## cubic trivanadium silicide
rVV10 results
formation energy: -0.40 eV per atom
experimental value: formation enthalpy -36.9 kcal/mol, or -0.4 eV/atom (298 K)

## Cs2CuNbSe4 (space group Fddd, #70)
SCAN results
formation energy: -1.14 eV per atom

## CsSmGeSe4 (space group P212121)
r2SCAN0 results
formation energy: -1.47 eV per atom

## monoclinic zinc diarsenide
PBE results
formation energy: -0.16 eV per atom
experimental value: formation enthalpy -41.8 kJ/mol (single crystal, 298.15 K)

## fluorite zirconium(IV) oxide
revTPSS results
formation energy: -3.43 eV per atom
experimental value: ZrO2 (phase not stated): formation enthalpy -1098.2 kJ/mol

## Cr2N (space group P-31m)
HSEsol results
formation energy: -0.38 eV per atom
experimental value: formation enthalpy -114.7 kJ/mol, or -0.3963 eV/atom (298 K)

## cubic barium metastannate
rVV10 results
formation energy: -2.38 eV per atom

## chalcopyrite silver thioaluminate
vdW-DF3-opt2 results
formation energy: -0.81 eV per atom

## beta-PbO2 (space group P42/mnm)
HSE06+D3 results
formation energy: -0.81 eV per atom
experimental value: formation enthalpy -66.12 kcal/mol (β, 298 K)

## ZrPt (space group Cmcm)
PBE+D3 results
formation energy: -1.08 eV per atom
experimental value: formation enthalpy -190 kJ/mol

## TaPt3 (space group P2_1/m, #11)
vdW-DF3-opt2 results
formation energy: -0.73 eV per atom

## B2 ScRh (space group Pm-3m)
optB88-vdW results
formation energy: -1.08 eV per atom
experimental value: formation enthalpy -189 kJ/mol (powder, direct synthesis calorimetry)